Crystal, Space group, System, Method, Remark, Result, experiment
KRuF6, R-3, -, r2SCAN, doubtful, D_calc 2.569 g/cc; lattice constant a 6.046 Å; lattice constant c 15.57 Å; K-site bond length averaged over the 6 nearest neighbours 2.641 Å, a = 7.465 Å (powder XRD)
monoclinic Al₅CuPt₂, "Pm, No. 6", -, r2SCAN, -, D_calc 8.347 g/cc; average distance from each atom to its closest neighbor 2.551 Å; lattice constant a 4.467 Å; unit-cell parameter b 3.056 Å; lattice constant c 8.790 Å; conventional-cell β 102.6 °, -
tetragonal ordered Mg₀.₅Zn₀.₅PbAs₂, "I4̄, No. 82", -, r2SCAN, -, D_calc 5.975 g/cc; average distance from each atom to its closest neighbor 2.553 Å; lattice constant a 6.040 Å; lattice constant c 12.25 Å; Pb-site bond length averaged over the 4 nearest neighbours 2.721 Å, -
tetragonal Al₄BaGe₂Si, "P4/mmm, No. 123", -, PBEsol, -, D_calc 4.064 g/cc; average distance from each atom to its closest neighbor 2.693 Å; lattice constant a 4.341 Å; lattice constant c 9.077 Å; Al-site bond length averaged over the 4 nearest neighbours 2.578 Å, -
La2Ba2S3OCl2, Pm, -, PBEsol, -, D_calc 3.815 g/cc; average distance from each atom to its closest neighbor 2.734 Å; lattice constant a 6.719 Å; unit-cell parameter b 4.530 Å; lattice constant c 10.52 Å; conventional-cell β 91.47 °, -
tetragonal ZnGa₆La, "P4/mmm, No. 123", -, r2SCAN, -, D_calc 6.659 g/cc; average distance from each atom to its closest neighbor 2.650 Å; lattice constant a 4.551 Å; lattice constant c 7.495 Å; Zn-site bond length averaged over the 8 nearest neighbours 2.619 Å, -
Mn2Hg2STe3, R3m, -, PBEsol, -, D_calc 6.430 g/cc; average distance from each atom to its closest neighbor 2.593 Å; lattice constant a 4.415 Å; lattice constant c 42.49 Å; Mn-site bond length averaged over the 4 nearest neighbours 2.643 Å, -
KSrHgP, F-43m, -, r2SCAN, -, D_calc 5.234 g/cc; average distance from each atom to its closest neighbor 3.330 Å; lattice constant a 7.690 Å; P-site bond length averaged over the 8 nearest neighbours 3.330 Å, -
rhombohedral Ga₂Al₅As₅Bi₂, "R3m, No. 160", -, r2SCAN, -, D_calc 5.014 g/cc; average distance from each atom to its closest neighbor 2.504 Å; lattice constant a 4.142 Å; lattice constant c 71.36 Å; Bi-site bond length averaged over the 4 nearest neighbours 2.656 Å, -
trigonal PtMoTe₄, "P3̄m1, No. 164", -, r2SCAN+rVV10, -, D_calc 8.381 g/cc; average distance from each atom to its closest neighbor 2.740 Å; lattice constant a 3.998 Å; lattice constant c 11.47 Å; Mo-site bond length averaged over the 6 nearest neighbours 2.794 Å, -
HfCoGe, P4/nmm, -, r2SCAN, -, D_calc 11.31 g/cc; average distance from each atom to its closest neighbor 2.514 Å; lattice constant a 3.786 Å; lattice constant c 6.355 Å; Hf-site bond length averaged over the 9 nearest neighbours 2.767 Å, -
tetragonal PbLi₂GeS₄, "I4̄2m, No. 121", -, r2SCAN, -, D_calc 4.184 g/cc; average distance from each atom to its closest neighbor 2.384 Å; lattice constant a 6.524 Å; lattice constant c 7.870 Å; S-site bond length averaged over the 3 nearest neighbours 2.378 Å, "density 4.244 g/cm³ (tetragonal, 173 K, calculated from X-ray cell), a = 6.522, c = 7.76 Å (tetragonal, 173 K)"
Nb3Se2, R-3m, -, PBEsol, -, D_calc 8.006 g/cc; average distance from each atom to its closest neighbor 2.661 Å; lattice constant a 3.299 Å; lattice constant c 28.83 Å; Nb-site bond length averaged over the 6 nearest neighbours 2.702 Å, -
monoclinic AuCuBa₂O₄, "C2/m, No. 12", -, PBEsol, -, D_calc 7.387 g/cc; average distance from each atom to its closest neighbor 2.104 Å; lattice constant a 7.303 Å; unit-cell parameter b 9.666 Å; lattice constant c 3.816 Å; conventional-cell β 90.28 °, -
orthorhombic Li₅NaBr₂I₄, "Cmmm, No. 65", -, r2SCAN, -, D_calc 3.815 g/cc; average distance from each atom to its closest neighbor 2.829 Å; lattice constant a 5.920 Å; unit-cell parameter b 18.05 Å; lattice constant c 5.907 Å; mean bond length at the Na site for 6-fold coordination 2.996 Å, -
tetragonal calcium pernitride, "I4/mmm, No. 139", -, r2SCAN, -, D_calc 2.980 g/cc; average distance from each atom to its closest neighbor 1.614 Å; lattice constant a 3.572 Å; lattice constant c 5.947 Å; Ca-site bond length averaged over the 10 nearest neighbours 2.551 Å, "a = 3.575, c = 5.984 Å (298 K, powder X-ray diffraction)"
HfZrGeN, P-6m2, -, r2SCAN, -, D_calc 9.527 g/cc; average distance from each atom to its closest neighbor 2.397 Å; lattice constant a 3.274 Å; lattice constant c 13.38 Å; Ge-site bond length averaged over the 12 nearest neighbours 3.048 Å, -
tetragonal AlZnBTe₄, "I4̄, No. 82", -, r2SCAN, -, D_calc 5.126 g/cc; average distance from each atom to its closest neighbor 2.395 Å; lattice constant a 6.045 Å; lattice constant c 10.88 Å; mean first-shell distance at the Te site 2.296 Å, -
rhombohedral ordered Mg₀.₄Zn₀.₆Se, "R3m, No. 160", -, r2SCAN, -, D_calc 4.405 g/cc; average distance from each atom to its closest neighbor 2.481 Å; lattice constant a 4.076 Å; lattice constant c 50.27 Å; Se-site bond length averaged over the 4 nearest neighbours 2.503 Å, -
monoclinic ordered Cd₀.₂₅Hg₀.₇₅Se, "Cm, No. 8", -, r2SCAN, -, D_calc 7.270 g/cc; average distance from each atom to its closest neighbor 2.668 Å; lattice constant a 16.14 Å; unit-cell parameter b 4.368 Å; lattice constant c 7.549 Å; conventional-cell β 117.9 °, -
monoclinic Ga₂STe₂, "Cc, No. 9", -, r2SCAN, -, D_calc 4.829 g/cc; average distance from each atom to its closest neighbor 2.397 Å; lattice constant a 12.29 Å; unit-cell parameter b 6.990 Å; lattice constant c 7.955 Å; conventional-cell β 120.8 °, -
rock-salt tantalum monocarbide, "Fm3̄m, No. 225", "biaxial ε∥ = -1.6%, (110) plane", r2SCAN, -, D_calc 14.73 g/cc; average distance from each atom to its closest neighbor 2.195 Å; distance from carbon to the closest atom in its first coordination shell 2.195 Å; longest C–neighbour distance in the first coordination sphere 2.226 Å; strain component in the direction normal to (110) 1.121 %, "unstrained TaC (NaCl type, Fm-3m): density 14.5 g/cm³ (X-ray density)"
tetragonal NiTi₂, "I4/mcm, No. 140", -, r2SCAN, -, D_calc 5.817 g/cc; average distance from each atom to its closest neighbor 2.526 Å; lattice constant a 5.998 Å; lattice constant c 4.902 Å; Ti-site bond length averaged over the 15 nearest neighbours 2.930 Å, -
cubic MgSrBa, "F4̄3m, No. 216", -, r2SCAN, -, D_calc 2.602 g/cc; average distance from each atom to its closest neighbor 3.725 Å; lattice constant a 8.601 Å; Mg-site bond length averaged over the 8 nearest neighbours 3.725 Å, -